Compound & Space group & Functional & Mean atomic volume [Å³/atom] & experimental value \\
\hline
UOF4 & Cmc21 & HSE06+D3 & 17.0 & UOF4 (R3m): volume = 15.56 Å³/atom (diffraction) \\
hexagonal Mg3RuI8 & P63mc & HSE06+D3 & 30.7 & - \\
monoclinic MnAuBi3 & P21/m & DFT-r2SCAN & 27.3 & - \\
KCu3Ni3Sc(P2O7)4 & P2 & r2SCAN+U & 11.0 & - \\
monoclinic Ca2Ta3C5 & P2/m & DFT-r2SCAN & 13.0 & - \\
monoclinic Sr2CoMnSi2O10 & P21/c & DFT-r2SCAN & 11.6 & - \\
monoclinic Ga4Al2O9 & C2/m & DFT-HSE06 & 10.2 & - \\
triclinic Ba4AgMo5O20 & P-1 & r2SCANh & 16.2 & - \\
tetragonal Pt4Al & I4/m & DFT-r2SCAN & 15.0 & - \\
tetragonal DyPaO4 & P4/mmm & DFT-r2SCAN & 12.8 & - \\
monoclinic RbClO4 (rubidium perchlorate) & P21/m & r2SCAN+rVV10 & 16.1 & RbClO4 (Pnma): volume = 16.82 Å³/atom (diffraction) \\
triclinic Ni2V4MoO15 & P-1 & r2SCAN+U+rVV10 & 11.2 & - \\
NbMo3B4 & Cm & DFT-r2SCAN & 10.6 & - \\
trigonal Sc2HfPb2N2 & P-3m1 & r2SCANh & 18.1 & - \\
In7GaAl8As16 & P-4 & DFT-r2SCAN & 25.1 & - \\
orthorhombic LiBi3O8 & Cmmm & r2SCAN+rVV10 & 12.9 & - \\